DFT results

rhombohedral BaHf4Se8 (barium hafnium selenide) (R-3m, no. 166) was studied in r²SCAN+rVV10, where its plasma frequency equals 2.87 eV, its rms Fermi velocity equals 5.37 ×10⁵ m/s, its resistivity times mean free path equals 32.8 ×10⁻¹⁶ Ω m², its lowest plasma frequency equals 0.76 eV, its highest plasma frequency equals 3.48 eV and its resistivity times mean free path along best axis equals 22.5 ×10⁻¹⁶ Ω m².
When TiSi2 (Fddd) is measured, the plasma energy is 4.2 eV (Drude fit to optical constants). Within r2SCAN meta-GGA, TiSi2 (Pnma) is found to have a plasma frequency of 2.14 eV, a rms Fermi velocity of 3.99 ×10⁵ m/s, a resistivity times mean free path of 45.4 ×10⁻¹⁶ Ω m², a lowest plasma frequency of 2.03 eV, a highest plasma frequency of 2.24 eV and a resistivity times mean free path along best axis of 40.8 ×10⁻¹⁶ Ω m².
Within r2SCAN meta-GGA, tetragonal La5Ag3 intermetallic (P4/mmm, no. 123) is found to have a plasma frequency of 3.12 eV, a rms Fermi velocity of 3.45 ×10⁵ m/s, a resistivity times mean free path of 18.6 ×10⁻¹⁶ Ω m², a lowest plasma frequency of 0.77 eV, a highest plasma frequency of 3.79 eV and a resistivity times mean free path along best axis of 12.7 ×10⁻¹⁶ Ω m².
Within r2SCAN meta-GGA, orthorhombic TaFe5Pt6 intermetallic (Cmmm, no. 65) is found to have a plasma frequency of 4.82 eV, a rms Fermi velocity of 4.91 ×10⁵ m/s, a resistivity times mean free path of 11.6 ×10⁻¹⁶ Ω m², a lowest plasma frequency of 4.76 eV, a highest plasma frequency of 4.90 eV and a resistivity times mean free path along best axis of 10.8 ×10⁻¹⁶ Ω m².
Pt5Zn2Al (Pbam) was studied in r2SCAN meta-GGA, where its plasma frequency equals 3.81 eV, its rms Fermi velocity equals 4.49 ×10⁵ m/s, its resistivity times mean free path equals 17.5 ×10⁻¹⁶ Ω m², its lowest plasma frequency equals 3.32 eV, its highest plasma frequency equals 4.25 eV and its resistivity times mean free path along best axis equals 15.2 ×10⁻¹⁶ Ω m².
tetragonal ScRu2Si (scandium ruthenium silicide) (P4/mmm, no. 123) was studied in r2SCAN meta-GGA, where its plasma frequency equals 5.36 eV, its rms Fermi velocity equals 5.95 ×10⁵ m/s, its resistivity times mean free path equals 10.8 ×10⁻¹⁶ Ω m², its lowest plasma frequency equals 5.20 eV, its highest plasma frequency equals 5.66 eV and its resistivity times mean free path along best axis equals 9.55 ×10⁻¹⁶ Ω m².
Mn23B3C3 (R3m) was studied in r2SCAN meta-GGA, where its plasma frequency equals 0.93 eV, its rms Fermi velocity equals 0.78 ×10⁵ m/s, its resistivity times mean free path equals 48.5 ×10⁻¹⁶ Ω m², its lowest plasma frequency equals 0.87 eV, its highest plasma frequency equals 0.95 eV and its resistivity times mean free path along best axis equals 46.0 ×10⁻¹⁶ Ω m².
Within r2SCAN meta-GGA, cubic YScPtZn intermetallic (F-43m, no. 216) is found to have a plasma frequency of 4.30 eV, a rms Fermi velocity of 5.43 ×10⁵ m/s and a resistivity times mean free path of 14.8 ×10⁻¹⁶ Ω m².